lanthanum zirconate pyrochlore by PBE+D3 -> bulk modulus 163 GPa; vs observed: bulk modulus 168 GPa (powder, synchrotron XRD in a diamond anvil cell)
defect stannite HgIn2Te4 by PBE0 -> formation energy -0.4 eV/atom
Nb3Se5Cl7 (P2_1/m), on the r2SCAN+rVV10 structure by G₀W₀@r²SCAN, plus r²SCAN's shift by spin-orbit coupling -> calculated band gap 2.2 eV; vs observed: band gap 1.49 eV (monoclinic, 300 K)
terbium phosphate (I4_1/amd) by SCAN -> bulk modulus 152 GPa
CeWO4Cl (Pc) by r²SCAN+D4 -> formation energy -2.9 eV/atom
Rb3Nb2AsSe11 (Cc) by DFT (r2SCAN) -> formation energy -0.9 eV/atom
h-yttrium indium oxide by revPBE -> static dielectric constant 15; vs observed: static permittivity 10 (295 K, impedance spectroscopy)
Ba2BiInS5 (Cmc2_1) by HSE06+D3 -> formation energy -1.5 eV/atom
α-SnS (Pnma) by DFT (r2SCAN) -> longitudinal speed of sound 3.17 km/s, transverse speed of sound 1.92 km/s, Debye temperature 209 K; vs observed: longitudinal speed of sound 3715 m/s (ultrasonic pulse echo), transverse speed of sound 1701 m/s (ultrasonic pulse echo), Debye temperature 190 K (effective lattice temperature seen by Sn, high-temperature region, 119Sn Mössbauer recoil-free fraction)
AgCd2GaS4 (Pmn21) by PBE0 -> volume 24 Å³/atom; vs observed: volume 23.30 Å³/atom (293 K, diffraction)
B1 calcium telluride, on the r2SCAN+rVV10 structure by DD-r²SCANH with spin-orbit coupling -> calculated band gap 2.5 eV; vs observed: optical gap 4.1 eV
barium zinc tungstate (Fm-3m) by DFT-PBE -> lattice constant a 8.198 Å; vs observed: a = 8.122 Å (experimental value quoted from Iwakura et al.)
Rh (Fm-3m) by HSE06+D3 -> volume 13 Å³/atom; vs observed: volume 13.75 Å³/atom (diffraction)
copper indium telluride (I-42d) by DFT (r2SCAN) -> formation energy -0.4 eV/atom; vs observed: formation enthalpy -107.1 kJ/mol
rock-salt yttrium monosulfide (Fm-3m) by optB86b-vdW -> lattice constant a 5.497 Å; vs observed: a = 5.466 Å (NaCl type)
yttrium chloride (C2/m) by HSEsol -> formation energy -2.5 eV/atom; vs observed: formation enthalpy -2.55 eV/atom (298 K)
rock-salt sodium bromide by PET-OMat, harmonic, on a structure that the potential relaxed and DFT didn't -> TO phonon at Γ 121 cm⁻¹; vs observed: zone-centre TO phonon 133 cm⁻¹ (300 K, absorption spectra)
LaNi (Cmcm) by optB88-vdW -> volume 23 Å³/atom
KAsSe2 (Cc) by B3LYP -> lattice constant a 8.027 Å, lattice constant b 11.573 Å, lattice constant c 13.051 Å, cell angle β 107.21 degrees
Cs2HgSn3Se8 (P2_12_12_1) by DFT-PBEsol -> calculated least direct gap 0.93 eV; vs observed: band gap 1.96 eV (orthorhombic)
YNiC2 (Amm2) by optB86b-vdW -> longitudinal speed of sound 7.12 km/s, transverse speed of sound 4.14 km/s, Debye temperature 592 K; vs observed: YNiC2 (Cm): Debye temperature 620 K (polycrystal, calorimetric, relaxation calorimetry)
pyrite-type osmium diselenide by PBE+D3 -> formation energy -0.2 eV/atom; vs observed: formation enthalpy -136 kJ/mol (powder, 298 K, torsion effusion decomposition pressures)
rock-salt CaS (Fm-3m), on the r2SCAN structure by AFQMC -> cohesive energy 4.91 eV per atom; vs observed: cohesive energy 4.85 eV per atom (rock-salt)
monoclinic Ga2S3 (Cc) by vdW-DF2 -> calculated least direct gap 1.17 eV; vs observed: optical gap 3.44 eV (α, monoclinic)
orthorhombic terbium manganite by rVV10 (remark: 4f moments left out) -> spin moment of Mn 3.00 μB; vs observed: ordered moment 3.9 μB (single crystal, for Mn, 15 K, neutron diffraction)
TiAu2 (I4/mmm) by vdW-DF2 -> volume 19 Å³/atom; vs observed: volume 16.74 Å³/atom (diffraction)
delafossite LaCuO2 (R-3m) by PBE0 -> calculated band gap 4.6 eV
rock-salt BaTe (Fm-3m) by r²SCAN+rVV10 -> cohesive energy 4.48 eV per atom; vs observed: cohesive energy 707 kJ/mol (heats of formation)
layered perovskite Sr2RuO4 (I4/mmm) by BEEF-vdW -> volume 14 Å³/atom; vs observed: volume 13.56 Å³/atom (diffraction)
mullite-type BiMn2O5 by hybrid DFT (HSE06) -> elastic constant C33 288 GPa, elastic constant C44 81.4 GPa, elastic constant C66 71.5 GPa
iridium(III) sulfide (Pbcn) by PBE+D3 -> formation energy -0.5 eV/atom; vs observed: formation enthalpy -244.5 kJ/mol, or -0.5068 eV/atom (298 K)
ZnSc2S4 (Fd-3m) by revTPSS -> lattice constant a 10.499 Å; vs observed: a = 10.481 Å (cubic spinel, powder X-ray diffraction)